Calculations on a nanosheet of MnBi₂S₄ (biaxial strain ε_∥ = +1%) with HSE yield a valence band maximum below the vacuum level of 6.25 eV.
Calculations on cubic SrTiO3 [Pm-3m] (started as Pmmm) with LDA yield an energy per atom referenced to the Pm-3m structure of 0.06 meV atom⁻¹.
With SCAN, we obtain for Ca₂TiNbO₆ [P4/mmm] an E_f of -3.28 eV per atom.
With PET-MAD-S 1.6 (machine-learned potential), we obtain for lanthanum scandate [P6₃/mmc] a volume of 15.0 Å^3/atom. Experiment gives LaScO3 (Pnma) a volume of 13.31 Å³/atom (diffraction).
Calculations on Mg₆S₃Te₂Se [P31m] ((0001) biaxial strain, ε = +1%) with vdW-DF-C09 yield a calculated minimum direct band gap of 2.016 eV.
Calculations on Pb₂HfTiO₆ [Pmm2] ((001) biaxial strain, ε = -0.8%) with GGA-PBE (remark: doubtful) yield a hole conductivity effective mass (directional harmonic mean) of 0.548 m_e.
With GGA-PBE, we obtain for Cs₄BiTaCl₁₂ [P-3m1] a volume of 37.4 Å^3/atom.
Calculations on Rb₂TeCl₃Br₃ [R3m] (under uniaxial strain of +1.5% in the [11-20] direction) with MACE-MPA-0 (machine-learned potential) yield a volume of 36.5 Å^3/atom.
Calculations on tungsten phosphide [I4₁md] with GGA-PBE yield a N(E) within ~0.2 eV of E_F of 0.551 states/eV per atom and an average Fermi velocity of 4.595 10⁵ m/s.
Calculations on a nanosheet of boron nitride with GGA-PBE yield a calculated minimum direct band gap of 4.667 eV.
Calculations on HfSnS₄ [C2/c] with r²SCAN yield a hole conductivity effective mass (directional harmonic mean) of 1.508 m_e and a ΔE vs. I-4m2 order of -16.48 meV atom⁻¹.
Calculations on FeCo₂CSn [P4/mmm] (shear strain of +2.25% between the [001] and [110] directions) with GGA-PBE yield a magnetic moment of 0.49 Bohr magnetons per atom.
With PBE+D3(BJ), we obtain for calcium bromide chloride [P2/m] ((001) biaxial strain, ε = -1.2%) (remark: doubtful) a hole conductivity effective mass (directional harmonic mean) of 1.394 m_e.
Calculations on orthorhombic germanium monoselenide with rev-vdW-DF2 yield a unit-cell edge length a of 11.07 Å, a cell parameter along the b axis of 3.898 Å, a unit cell dimension c of 4.372 Å, a mass density of 5.336 g/cm^3, an avg. NN distance r_NN of 2.584 Å and a smallest first-neighbour distance of germanium of 2.584 Å. In the lab, it shows a = 10.833, b = 3.836, c = 4.395 Å (orthorhombic alpha-GeSe, single crystal, 250.7 K, Pnma setting, single-crystal XRD, on the paper's own axes) and a density of 5.6 g/cm³ (orthorhombic, 298 K).
With GGA-PBE, we obtain for Y4Fe3Rh6Si5 [R-3m] a calculated E_CBM − E_VBM over the mesh k-points only (may exceed the true E_g, taken as 0 if below 0.1 eV) of 0.00 eV.
With LDA, we obtain for NbW₂MoS₈ [Pmm2] ((010) biaxial strain, ε = +3%) a volume of 18.0 Å^3/atom.
Calculations on magnesium sulphide [P6₃mc] ((0001) biaxial strain, ε = +1.2%) with PBE+D3 yield a strain-induced change in total energy of 2.156 meV atom⁻¹ and a mean biaxial stress (tension positive) of 1.100 GPa.
Calculations on MoGeSi [I4mm] (+3% (001) biaxial strain, out-of-plane dimension fixed) with LDA yield a strain-induced change in total energy of 35.80 meV atom⁻¹ and a mean biaxial stress (tension positive) of 12.97 GPa.
Calculations on SrBaPb₂S₆ [I-42m] with PET-OMAD-S (machine-learned potential) yield a volume of 27.9 Å^3/atom.
With GGA-PBE, we obtain for ZnHfF₆ [Fm-3m] (-3.6% (110) biaxial strain, out-of-plane dimension fixed) a calculated minimum direct band gap of 6.777 eV.
With MACE-MPA-0 (machine-learned potential), we obtain for paraelectric LN a lowest q = 0 optical phonon frequency ν_opt (minus sign if imaginary) of -217.8 cm⁻¹.
With PBE+D3(BJ), we obtain for beta-cristobalite silicon dioxide [Fd-3m] (under uniaxial strain of -2.4% in the [001] direction) a volume of 17.5 Å^3/atom. Experimentally, unstrained SiO2 (Fd-3m) has a volume of 15.04 Å³/atom (diffraction).
With PET-OMAD-S (machine-learned potential), we obtain for CdZnS₂ [P3m1] (under uniaxial strain of +1% in the [11-20] direction) a strain-induced change in total energy of 0.426 meV atom⁻¹ and a uniaxial tensile stress (negative in compression) of 0.618 GPa.
With GGA-PBE, we obtain for PtNi₂Cu₄ [R3m] (under uniaxial strain of +1% in the [0001] direction) a N(E) within ~0.2 eV of E_F of 0.666 states/eV per atom, a strain-induced change in total energy of 0.852 meV atom⁻¹ and a uniaxial tensile stress (negative in compression) of 2.334 GPa.